Computed values

Q: What does GGA-PBEsol give for Ag3 Cu1 S8 Si2 Zn2 in P1, no. 1?
A: The computed VBM–CBM gap is 1.25 eV.

Task: estimate the AM05 result for Co1 Ir1 Rh1 V1 in Pmmm, no. 47 (pressure: 2 GPa).
Answer: computed VBM–CBM gap 0.00 eV

Task: estimate the HSE result for Ba6 O15 Pt5 in R32, no. 155 (at the lattice parameters of Ba6Ni5O15) (remark: doubtful: a missing or small moment may come from starting with too little spin, or none).
Answer: computed VBM–CBM gap 0.00 eV

Task: estimate the r2SCAN+D3(BJ) result for Cu2 Hg1 S4 Si1 in I-42m, no. 121 (pressure: 8 GPa).
Answer: computed VBM–CBM gap 1.07 eV

Task: estimate the r²SCAN result for USb2 (uranium diantimonide) in P4/nmm, no. 129 (under uniaxial strain of +1% in the [100] direction).
Answer: computed VBM–CBM gap 0.00 eV
In experiments on unstrained USb2 (P4/nmm), the band gap is 0 eV (a metal, no gap).

Task: estimate the GGA-PBEsol result for Ag2 Ge1 Se4 Zn1 in I-42m, no. 121.
Answer: computed VBM–CBM gap 0.00 eV

Q: What does SG4 give for Pd4Cu5 in I4/mmm?
A: The computed VBM–CBM gap is 0.00 eV.

Task: estimate the r²SCAN result for Ga1 In1 N1 Sb1 in P3m1, no. 156 (pressure: 12 GPa).
Answer: computed VBM–CBM gap 0.00 eV

Q: What does LDA give for V2MoS8 in Cmm2 (at 1.5 GPa)?
A: The computed VBM–CBM gap is 0.00 eV.

Task: estimate the HISS result for Ag6 Hf1 Mg3 Ti2 in Cmmm, no. 65 (under uniaxial strain of -2% in the [100] direction).
Answer: computed VBM–CBM gap 0.00 eV

Q: What does TASK give for Pb2 S1 Te1 in R3m, no. 160 (R3m ordered phase, 38% dissimilar pairs)?
A: The computed VBM–CBM gap is 1.46 eV.

Task: estimate the LDA result for In1 Ni3 in Pm-3m, no. 221 (shear strain of +1.5% between the [001] and [110] directions).
Answer: computed VBM–CBM gap 0.00 eV
Experiment gives unstrained In1 Ni3 (P63/mmc) a band gap of 0 eV (a metal, no gap).

Task: estimate the r²SCAN result for Pb2CdSnTe4 in Cccm (-1.6% uniaxial strain along [100]).
Answer: computed VBM–CBM gap 0.00 eV

Task: estimate the LAK result for O4 Ta1 Ti1 in I-4m2, no. 119 (+1.6% biaxial strain in (001), no Poisson relaxation).
Answer: computed VBM–CBM gap 0.00 eV

Q: What does HSE give for Ca2 Ge4 S3 Se3 in P2/m, no. 10 (at the lattice parameters of Ca2Sn4Se3S3)?
A: The computed VBM–CBM gap is 1.12 eV.

Task: estimate the HSE06+D3(BJ) result for Nb2 Pd3 S8 in P-3m1, no. 164.
Answer: computed VBM–CBM gap 2.00 eV